ordered InP0.375As0.625 (R3m), neutral phosphorus monovacancy (V_P) (site 2 of 3), 48-atom host supercell, chemical potentials taken from the elemental phases | DFT-PBEsol | defect formation enthalpy ΔHf 2.4 eV
BaCuSe2 (P4/nmm) | HSE12s | DOS within ~0.2 eV of EF 0.251 states/eV per atom
PbSnSTe (P-1), I substituting for Te (next to 4 Pb and 2 Sn), 1 in 8 | hybrid DFT (HSE06) | calculated largest gap near EF 0.227 eV | calculated highest occupied to lowest unoccupied eigenvalue gap 0.000 eV
SrAu2ZnGa (I-4m2) | PET-OMat-S (machine-learned potential) | lowest optical-branch frequency at the BZ center (negative for an imaginary mode) 47.33 cm-1
MoSiC2 (P-4m2) | rSCAN | DOS within ~0.4 eV of EF 0.630 states/eV per atom
wurtzite CdTe (P63mc), S substituting for Te, 1 in 18 | DD-r2SCANH | calculated largest gap near EF 1.884 eV | calculated highest occupied to lowest unoccupied eigenvalue gap 1.884 eV; vs expt.: CdTe (P63mc): band gap = 1.47 eV (film, UV-Vis absorption)
YScGe2 (Pmc21), (010) surface plane, t_film = 11.1 Å | hybrid DFT (HSE06) | workfunction 3.5 eV
SrCa3Rh (P-1), (001) surface plane, t_film = 14.1 Å | r2SCAN+SOC | workfunction 2.6 eV
1T-titanium(IV) sulfide, vanadium atom occupying a titanium lattice site, 1 in every 9 substituted | r2SCAN+D3(BJ) | substitution energy E_sub 1.7 eV
ordered Mg0.5Hg0.25Zn0.25Se (I-42m) | M08-SO | calculated largest gap near EF 3.624 eV | calculated highest occupied to lowest unoccupied eigenvalue gap 3.624 eV
Ga5AlP2Sb4 (P1), neutral P-on-Sb antisite (next to 4 Ga), 24-atom cell | DFT (r2SCAN) | calculated largest gap near EF 0.718 eV | calculated highest occupied to lowest unoccupied eigenvalue gap 0.718 eV
RuAl6Si2 (P-62m), (10-10) surface plane, t_film = 17.5 Å | HISS (remark: doubtful: it includes the strain energy of another functional's geometry) | surface energy per unit area 0.8 J/m²
Rb3Li3ZnCd2S6 (F222) | PBEsol+D3 | calculated VBM–CBM gap 2.1 eV
CuHfP2 (P4/nmm) | HSEsol | DOS within ~0.2 eV of EF 0.256 states/eV per atom
Ti5P3 (P63/mcm), neutral titanium monovacancy (V_Ti) (8-fold site), 32-atom supercell | DFT-PBEsol | DOS within ~0.4 eV of EF 0.850 states/eV per atom
ordered Sn0.5Si0.5 (P21) | DFT-PBEsol | E_f 0.2 eV atom⁻¹
AgGaTe2 (silver gallium telluride) (I-42d), mercury atom occupying a gallium lattice site (Hg_Ga), 1 in every 8 substituted | DFT (r2SCAN) | a-axis length 6.334 Å | length of lattice vector c 12.36 Å | ⟨dNN⟩ (dopant site, 4-fold coordination) 2.811 Å | ΔV/V (per-atom volumes) 0.927 %
SbNO (Cc) | MACE-MPA-0 (machine-learned potential) | shear modulus (VRH average) 10.84 GPa | polycrystalline Young's modulus (Hill) 29.02 GPa | Hill-averaged Poisson ratio 0.339 | polycrystalline longitudinal sound velocity 3.487 km s⁻¹ | aggregate shear-wave velocity VS 1.722 km s⁻¹ | ΘD (elastic) 202.4 K
IrRhCuSi (F-43m), Li substituting for Cu, 1 in 8 | DFT (r2SCAN) | substitution energy E_sub -1.5 eV
Hf2N (dihafnium nitride) (Pnnm), (001) surface plane, t_film = 6.4 Å | DFT-PBEsol | workfunction 3.4 eV
MgNi2In (P4/mmm), copper atom occupying a magnesium lattice site (Cu_Mg), 1 in every 8 substituted | hybrid DFT (HSE06) | DOS within ~0.4 eV of EF 0.393 states/eV per atom
zircon-type scandium vanadate | DFT-PBEsol | shear modulus (VRH average) 45.97 GPa | polycrystalline Young's modulus (Hill) 125.9 GPa | C11 270.6 GPa | C12 84.65 GPa | C13 106.9 GPa | C33 309.4 GPa
Ta2Si (ditantalum silicide) (I4/mcm), indium atom occupying a silicon lattice site (In_Si), 25% In doping | DFT (LDA) | DOS within ~0.4 eV of EF 0.598 states/eV per atom
HNiOCl (P63mc), (11-20) surface plane, t_film = 8.3 Å | HISS | VBM depth below vacuum 8.4 eV
Ni8N (Fm-3m), (111) surface, 4.1 Å film | HISS (remark: doubtful) | maximum spin magnetic moment on a single atom 0.910 μB
V4Cr3Ga (P4/mmm), neutral chromium antisite on the gallium site (Cr_Ga), 32-atom supercell | r2SCAN+rVV10 | DOS within ~0.4 eV of EF 0.879 states/eV per atom
In2Al3Sb5 (Imm2), (100) surface, 8.9 Å film | DFT (r2SCAN) | EA 3.9 eV
MoPd5 (Cmmm) | DFT-PBEsol | DOS within ~0.4 eV of EF 0.941 states/eV per atom
Y3Al2N5 (Immm) | DFT-PBEsol | E_f -1.3 eV atom⁻¹
CsLaPbF6 (P3), neutral lanthanum self-interstitial (La_i), 27-atom host supercell, chemical potentials taken from the elemental phases | GAM (remark: doubtful: it includes the strain energy of another functional's geometry) | defect formation enthalpy ΔHf 1.4 eV
alpha-SrSiO3 (C2/c), Ba substituting for Sr (site 1 of 2), 1 in 6 | DFT (r2SCAN) | a-axis length 12.54 Å | lattice parameter b 7.159 Å | length of lattice vector c 10.96 Å | ⟨dNN⟩ (dopant site, 8-fold coordination) 2.754 Å | ΔV/V (per-atom volumes) 2.309 %
Mn2Hf2ZrS8 (C2) | DFT (r2SCAN) | average volume per atom 21 Å^3/atom